We ran r2SCAN meta-GGA on Ag2CdSiS2Se2 (P1) and found that its calculated Eg is 1.09 eV.
We ran AM05 on a (100)-oriented surface of YBiSe (P4/nmm) (d_slab = 4.2 Å) and found that its conduction band minimum below the vacuum level is 3.73 eV.
When ordered Na0.5Li0.5In0.5Ga0.5S2 (I-4) is calculated with mTASK, the average electron effective mass is 0.71 m0.
We ran TM on a neutral Pd(i) center in La2Pd6Sn (P-3) (27-atom simulation cell) (remark: doubtful: the average over energy may be far from the value at the Fermi level itself, and can even change the other way) and found that its DOS near EF (about ±0.4 eV) is 0.482 states/eV per atom.
We ran DFT (PBEsol) on a neutral Va(Sc) center (site 2 of 3) in YSc6InN8 (P4/mmm) (32-atom simulation cell) (remark: doubtful) and found that its net spin magnetic moment per cell is 0.470 μB and its largest single-site spin moment (m_max) is 0.071 μB.
When the (010) surface of InGa2Al2P5 (Cm) (5.9 Å film) is calculated with MACE-MPA-0 (machine-learned potential), the surface energy per unit area is 0.73 J m-2.
When a C(Si) center in 1T-silicon ditelluride (sublattice concentration 1/9) is calculated with r2SCAN+D3(BJ), the substitution energy E_sub is 3.51 eV.
When a (100)-oriented surface of PbO2 (lead dioxide) (Pnma) (d_slab = 12.2 Å) is calculated with MS-B86bl, the work function is 6.77 eV.
We ran r2SCAN+D3(BJ) on a two-dimensional (2D) nanosheet of USb2O6 (C2/m) (1L) and found that its mean distance to the closest neighbouring atom is 1.919 angstrom, its distance between the outermost atomic planes is 3.197 angstrom, its lattice parameter a is 4.011 angstrom and its cell length b is 13.32 angstrom.
In the lab, ZnO (P63mc) shows an electron affinity of 4.42 eV (photoemission ionisation energy minus band gap). We ran HSEsol on a (010)-oriented surface of ZnO (zinc oxide) (Pbca) (d_slab = 9.6 Å) and found that its conduction band minimum below the vacuum level is 4.10 eV.
We ran HSE06 hybrid DFT on a neutral Va(Al) center (site 3 of 3) in Ga3Al3N5As (P3m1) (48-atom cell, μi = μi(pure element)) (remark: doubtful: it includes the strain energy of another functional's geometry) and found that its formation enthalpy is -1.38 eV.
As measured, Ba2DySbO6 (Fm-3m) has a volume of 14.98 Å³/atom (diffraction). When Ba2DySbO6 (Fm-3m) is calculated with MACE-MPA-0 (machine-learned potential), the volume is 15.4 Å³/atom.
We ran r2SCAN meta-GGA on a (11-20)-oriented surface of Rh2Sn3 (P63/mmc) (d_slab = 4.2 Å) and found that its DOS near EF (about ±0.2 eV) is 0.819 states/eV per atom.
We ran DFT-LDA on a neutral Va(Al) center in Nb2Mo4IrAl (Pm) (32-atom cell, μi = μi(pure element)) (remark: doubtful: it includes the strain energy of another functional's geometry) and found that its formation enthalpy is 4.13 eV.
When a neutral Va(Ni) center (site 2 of 4) in Ni4AuAgIn6 (P2/m) (36-atom simulation cell) is calculated with HISS, the DOS near EF (about ±0.4 eV) is 0.333 states/eV per atom.
We ran OFR2 on a neutral Zr vacancy (site 3 of 3) in Zr3Ta3Al2C4 (P3m1) (36-atom cell) and found that its DOS near EF (about ±0.4 eV) is 0.315 states/eV per atom.